DFT results

mBEEF run on HfTiTa6Si4 [Amm2, no. 38] finished: average volume per atom = 15.8 Å³ per atom
SevenNet-0 (machine-learned potential) run on Ti3Zn2Si [P4/mmm, no. 123] finished: GH = 41.18 GPa, E_VRH = 108.9 GPa, elastic stiffness constant C11 = 144.2 GPa, elastic stiffness constant C12 = 94.29 GPa, elastic stiffness constant C13 = 69.00 GPa, elastic stiffness constant C33 = 167.1 GPa
DFT (PBEsol) run on Hf2NbRh6Zn3 [Immm, no. 71], under uniaxial strain of -2.25% in the [010] direction (remark: without LO-TO splitting) finished: highest phonon wavenumber at q = 0 (without LO–TO splitting) = 228 1/cm
r2SCAN meta-GGA run on Sc2NbVO7 [Cm, no. 8] finished: average distance d_avg from V to the 4 nearest atoms = 1.893 Å, average distance d_avg from Nb to the 4 nearest atoms = 1.873 Å
r2SCAN meta-GGA run on LiMgBi [R-3m, no. 166] finished: average volume per atom = 26.1 Å³ per atom
PET-MAD-S 1.6 (machine-learned potential) run on CuGaSeTe [I2_12_12_1, no. 24] finished: average volume per atom = 24.6 Å³ per atom
DFT (PBEsol) run on K3F2Br [Immm, no. 71], +4.5% strain along the [100] axis, no transverse cell relaxation finished: static εr = 6.9
HSE06 hybrid DFT run on TaHf2S2Se4 [P3m1, no. 156] finished: density of electronic states g(E) within roughly 0.2 eV on either side of the Fermi level = 0.237 states/eV per atom
r2SCAN-L run on SrNiZnAl2 [I4mm, no. 107] finished: formation enthalpy = -0.35 eV atom⁻¹
r2SCAN meta-GGA run on Rb2KTlI4 [P2/m, no. 10] (remark: without LO-TO splitting) finished: highest phonon wavenumber at q = 0 (without LO–TO splitting) = 108 1/cm
DFT (PBEsol) run on Al3P2As [I-4m2, no. 119] finished: average volume per atom = 21.2 Å³ per atom
HSE06+BSE run on CsBrF2 [Pnnm, no. 58], under an applied pressure of 4 GPa finished: binding energy Eb of the lowest-energy direct exciton = 3.111 eV, energy of the first bright exciton = 3.743 eV
DFT-LDA run on MgCdSTe [R3m, no. 160] finished: formation enthalpy = -0.80 eV atom⁻¹
BEEF-vdW run on HfZr3Ta4N4 [I4mm, no. 107] finished: density of electronic states g(E) within roughly 0.4 eV on either side of the Fermi level = 0.468 states/eV per atom, alloy formation enthalpy from the P4/nmm parent compounds ZrTaN and HfTaN = 1.231 meV/atom
HSE06 hybrid DFT run on Sb4AlP4As [I-4m2] finished: density of electronic states g(E) within roughly 0.2 eV on either side of the Fermi level = 0.281 states/eV per atom
PET-OMAD-S (machine-learned potential) run on YAuCu [I4mm] finished: elastic stiffness constant C44 = 26.08 GPa, Hill-averaged Poisson ratio = 0.353, vL (polycrystal) = 3.705 km/s, shear sound speed (polycrystalline) = 1.766 km/s, Debye temperature derived from elastic moduli = 222.9 K
r2SCAN meta-GGA run on Au4Ca4BiSb3 [P-43m, no. 215] finished: average volume per atom = 26.2 Å³ per atom
TASK run on NaBrCl2 [R-3m, no. 166] finished: directional harmonic mean hole mass ⟨1/mh*⟩⁻¹ = 1.697 mₑ
HSE06 hybrid DFT run on Nb11Os [Immm, no. 71] finished: calculated band gap = 0.00 eV
PET-OMat-S (machine-learned potential) run on PdCoO2 delafossite (remark: without LO-TO splitting) finished: highest phonon wavenumber at q = 0 (without LO–TO splitting) = 679 1/cm [lab value: highest zone-centre phonon 730 cm⁻¹ (delafossite, single crystal)]
r2SCAN meta-GGA run on SnSi11 [P-4m2] (remark: without LO-TO splitting) finished: highest phonon wavenumber at q = 0 (without LO–TO splitting) = 504 1/cm
HISS run on Ti3W3Si4 [Amm2] finished: density of electronic states g(E) within roughly 0.2 eV on either side of the Fermi level = 0.416 states/eV per atom
DFT (PBEsol) run on Ca4SSe3 [P4/mmm, no. 123] finished: average volume per atom = 24.6 Å³ per atom
PET-MAD-S 1.6 (machine-learned potential) run on NbIrP [P-62m] finished: formation enthalpy = -0.85 eV atom⁻¹